DFT results

columbite CaNb2O6 by revTPSS -> volume 12.6 Å³ per atom; vs measured: volume = 12.41 Å³/atom (diffraction)
β-BeI2 by B3LYP (remark: it relaxed far from the starting structure) -> volume 41.9 Å³ per atom; vs measured: volume = 33.01 Å³/atom (diffraction)
YInO3 (P6_3cm, No. 185) by B3LYP -> calculated band gap 3.83 eV; vs measured: band gap = 3.8 eV (powder, diffuse reflectance edge)
LiAl(PO4)(OH) (P-1, No. 2) by r2SCAN0 -> calculated least direct gap 9.32 eV
LaNiC2 (Amm2, No. 38) by vdW-DF2 -> volume 15.2 Å³ per atom
CaZnOS (P6_3mc, No. 186) by HSE06+D3 -> formation energy -2.06 eV per atom
delafossite CuInO2 (R-3m, No. 166) by GGA-PBEsol -> calculated band gap 0.37 eV
covellite CuS (P6_3/mmc, No. 194) by optB86b-vdW -> magnetic moment 0.00 μB per atom
GdIn3 (Pm-3m, No. 221) by optB86b-vdW -> volume 24.8 Å³ per atom
perovskite EuMnO3 by BEEF-vdW -> spin moment of Eu 6.36 μB, spin moment of Mn 2.89 μB
rock salt KH by HSE -> lattice constant a 5.672 Å; vs measured: a = 5.7 Å (B1)
cotunnite-type CaH2 (Pnma) by DFT-LDA -> formation energy -0.75 eV per atom; vs measured: formation enthalpy = -186.2 kJ/mol (298 K)